crystal  symmetry  case  functional  remark  result  measured
BiSb3Se3Te3  Pm, #6  two-dimensional crystal, 2 layers thick  HSE06@PBE  doubtful  electron affinity 4.13 eV  -
tantalum pentoxide  Pmmn, #59  (010) surface plane, 19.7 Å thick film  HSEsol  -  calculated smallest valence-to-conduction band gap at the same k-point 3.438 eV  bulk Ta2O5 (Amm2): band gap = 4.0 eV (powder, diffuse reflectance)
RuNi2AgAl4  P4/mmm, #123  neutral Ag vacancy, 32-atom cell, μi = μi(pure element)  DFT (LDA)  -  E_f -0.11 eV  -
In5PAs4  R3m, #160  (11-20) surface plane, 8.7 Å thick film  DFT-PBE  -  calculated Eg 0.86 eV  -
InSc2N3  Immm  (010) surface, 6.8 Å film  DFT-PBEsol  -  electron affinity 3.00 eV  -
GeSi3  Cmcm, #63  (001) surface plane, 3.9-Å-thick slab passivated with hydrogen  DFT-PBE  -  electron affinity 2.95 eV  -
HfZr2GeO8  Pm  Ga substituting for Zr (site 1 of 2), 1 in 4  PBEsol0  -  calculated width of the largest electronic gap close to EF 4.807 eV; calculated HOMO-LUMO energy gap ΔEHL 1.284 eV; total magnetic moment per cell 1 μ_B; maximum atom-resolved spin moment 0.594 μ_B  -
HfSnO4  Cmmm, #65  Bi substitutional on Hf, substitution level 1/4  WC  doubtful: it includes the strain energy of another functional's geometry  energy of substitution 8.08 eV  -
S  P3221  Sb substituting for S, 1 in 27  DFT-PBE  -  energy of substitution 0.43 eV  -
As4S3Se3  Cm, #8  two-dimensional crystal, 1L  PBE0@PBE  doubtful  VBM depth below vacuum 5.97 eV  -
ScAlN2  C2/m  -  MACE-MPA-0 (machine-learned potential)  -  volume per atom 10.0 Å^3/atom  -
W3AlMo2N6  Cm, #8  neutral Mo vacancy (site 2 of 2), cell size N_atoms = 36  DFT-PBE  -  average outward breathing displacement of the defect's nearest neighbours -0.012 Å; maximum atomic displacement in the host lattice 0.179 Å  -
Ti6IrAu  Pm-3, #200  Cd substitutional on Au, substitution level 1/4  DFT-PBEsol  -  cell parameter a 5.007 Å; average distance from the dopant site to its 12 nearest neighbors 2.849 Å; change in average atomic volume 0.768 %  -
Ba2PbTi3O9  P3m1  -  DFT-PBE  -  highest Gamma-point phonon wavenumber of the calculated cell 758.8 cm⁻¹  -
Mo2SSe3  P2/m, #10  two-dimensional crystal, 2 layers thick  vdW-DF-cx  -  calculated Eg 1.15 eV  -
HfTaC2  P4/mmm, #123  neutral Hf vacancy, 32-atom cell, μi = μi(pure element)  DFT (LDA)  doubtful: it includes the strain energy of another functional's geometry  E_f 7.54 eV  -
PdIn2  I4/mmm, #139  (010) surface plane, 7.3 Å thick film  optB88-vdW  -  workfunction 4.30 eV  -
2H-silicon carbide  P6_3mc, #186  P substitutional on Si, substitution level 1/18  DFT-PBE  -  energy of substitution 2.40 eV  -
zinc-blende copper(I) chloride  -  (110) surface plane, 16.9 Å thick film  DFT-PBEsol  -  VBM depth below vacuum 5.42 eV  -
SnGe3S5Se3  Cm, #8  -  DFT-PBEsol  -  ΔH_mix relative to Sn4S5Se3 (Cm) and Ge4S5Se3 (Cm) 9.045 meV per atom  -
TiTaSi4  Pmma  -  DFT (LDA)  -  DOS within ~0.4 eV of EF 0.365 states/eV per atom  -
lithium fluoride  -  (001) slab, slab thickness of about 10 Å  DFT-PBEsol  -  VBM depth below vacuum 7.67 eV  -
Mg2SnSiN4  I-4, #82  -  PET-OMat-S (machine-learned potential)  -  E_f -0.78 eV/atom  -
KLiNb2Se4  P-3m1, #164  (11-20) surface plane, 7.0 Å thick film  DFT-PBEsol  -  surface energy 1.11 J m-2  -